Computed values

At the PBEsol level, rock-salt SnAs (space group Fm-3m) (at 2 GPa) shows a lattice constant a of 5.667 Å, a density of 7.068 g/cm³, a mean distance to the nearest neighbour of 2.833 Å, a shortest distance from As to its first shell of neighbours of 2.833 Å, a longest distance from As to its first shell of neighbours of 2.833 Å and a change in volume of -2.541 %. Measurements on SnAs (NaCl type (B1), Fm-3m) at ambient pressure find a = 5.69 Å.
At the r2SCAN level, VP4 (vanadium phosphide) (space group C2/c, No. 15) ((100) plane strained biaxially by -1.6%) shows a lattice constant a of 5.272 Å, a lattice constant b of 10.79 Å, a lattice constant c of 5.753 Å, a density of 3.780 g/cm³, a mean distance to the nearest neighbour of 2.232 Å and a shortest distance from P to its first shell of neighbours of 2.206 Å. Experimentally, VP4 (C2/c) has a = 5.259, b = 10.997, c = 5.879 Å (structure refinement, on the paper's own axes).
At the r2SCAN level, Co3IrGeSi3 (space group R3, No. 146) shows a lattice constant a of 6.383 Å, a lattice constant c of 7.926 Å, a density of 9.368 g/cm³ and a mean distance to the nearest neighbour of 2.341 Å.
At the r2SCAN level, HfZrNi4B4 (hafnium zirconium nickel boride) (space group Cmmm, No. 65) shows a lattice constant a of 4.833 Å, a lattice constant b of 8.723 Å, a lattice constant c of 4.834 Å, a density of 8.925 g/cm³, a mean distance to the nearest neighbour of 2.082 Å and a shortest distance from B to its first shell of neighbours of 1.769 Å.
According to r2SCAN, Hf3Al2B4 (hafnium aluminum boride) (space group R32, No. 155) (-0.8% [1-100] uniaxial strain) has a lattice constant a of 5.960 Å, a lattice constant c of 10.79 Å, a density of 9.449 g/cm³, a mean distance to the nearest neighbour of 2.100 Å, a shortest distance from B to its first shell of neighbours of 1.777 Å and a longest distance from B to its first shell of neighbours of 1.783 Å.
At the r2SCAN level, intermetallic MgSc2Au (space group Fm-3m, No. 225) shows a lattice constant a of 6.895 Å, a density of 6.306 g/cm³ and a mean distance to the nearest neighbour of 2.986 Å.
At the r2SCAN level, Mg5ZnO6 (space group P-3m1) (+1.5% biaxial strain in the (0001) plane) shows a lattice constant a of 3.022 Å, a lattice constant c of 14.48 Å, a density of 4.102 g/cm³, a mean distance to the nearest neighbour of 2.116 Å, a shortest distance from Zn to its first shell of neighbours of 2.147 Å and a longest distance from Zn to its first shell of neighbours of 2.147 Å.
At the r2SCAN level, intermetallic NiCuAg3 (space group Cm, No. 8) (under 8 GPa) shows a lattice constant a of 8.456 Å, a lattice constant b of 3.835 Å, a lattice constant c of 5.930 Å, a density of 10.62 g/cm³, a mean distance to the nearest neighbour of 2.630 Å and a shortest distance from Ni to its first shell of neighbours of 2.624 Å.
At the PBEsol level, B2 PdSc shows a lattice constant a of 3.267 Å, a density of 7.209 g/cm³, a mean distance to the nearest neighbour of 2.829 Å and a mean distance from Sc to its 8 nearest neighbours of 2.829 Å. As measured, it has a = 3.282 Å (CsCl type).
According to r2SCAN, BaSeO3 (space group P2_1/m, No. 11) has a lattice constant a of 4.704 Å, a lattice constant b of 5.664 Å, a lattice constant c of 6.857 Å, a density of 5.026 g/cm³, a mean distance to the nearest neighbour of 1.921 Å and a β of the conventional cell of 107.1 °. When BaSeO3 (P21/m) is measured, a = 4.677, b = 5.645, c = 6.851 Å (single crystal, single-crystal X-ray diffraction, on the paper's own axes).
At the r2SCAN level, In4AsPBi2 (space group I-4, No. 82) ((001) plane strained biaxially by +0.75%) shows a lattice constant a of 6.439 Å, a lattice constant c of 12.53 Å, a density of 6.284 g/cm³, a mean distance to the nearest neighbour of 2.682 Å, a shortest distance from P to its first shell of neighbours of 2.594 Å and a longest distance from P to its first shell of neighbours of 2.594 Å.
According to PBEsol, NaBC (space group P-6m2, No. 187) has a lattice constant a of 2.806 Å, a lattice constant c of 4.167 Å, a density of 2.677 g/cm³ and a mean distance to the nearest neighbour of 1.960 Å.
According to r2SCAN, CaZnSi (space group Cmcm) has a lattice constant a of 4.191 Å, a lattice constant b of 7.265 Å, a lattice constant c of 8.295 Å, a density of 3.512 g/cm³, a mean distance to the nearest neighbour of 2.675 Å and a mean distance from Si to its 3 nearest neighbours of 2.421 Å.
According to r2SCAN, Mg2CdZnSe4 (magnesium cadmium zinc selenide) (space group P-4m2, No. 115) has a lattice constant a of 4.182 Å, a lattice constant c of 11.88 Å, a density of 4.333 g/cm³, a mean distance to the nearest neighbour of 2.545 Å, a shortest distance from Cd to its first shell of neighbours of 2.643 Å and a longest distance from Cd to its first shell of neighbours of 2.643 Å.
According to r2SCAN, AgNi2VS4 (silver nickel vanadium sulfide) (space group P-42m, No. 111) has a lattice constant a of 5.337 Å, a lattice constant c of 5.811 Å, a density of 4.058 g/cm³, a mean distance to the nearest neighbour of 2.254 Å, a shortest distance from Ni to its first shell of neighbours of 2.224 Å and a longest distance from Ni to its first shell of neighbours of 2.224 Å.
At the r2SCAN+D3(BJ) level, rhombohedral Sb2Te3 (space group R-3m, No. 166) (-1.6% [1-100] uniaxial strain) shows a lattice constant a of 4.233 Å, a lattice constant c of 31.15 Å, a density of 6.389 g/cm³, a mean distance to the nearest neighbour of 3.016 Å, a shortest distance from Te to its first shell of neighbours of 2.981 Å and a longest distance from Te to its first shell of neighbours of 3.159 Å. When unstrained Sb2Te3 (R-3m) is measured, a = 4.269, c = 30.465 Å (295 K, synchrotron powder diffraction) and the density is 6.44 g/cm³ (298 K).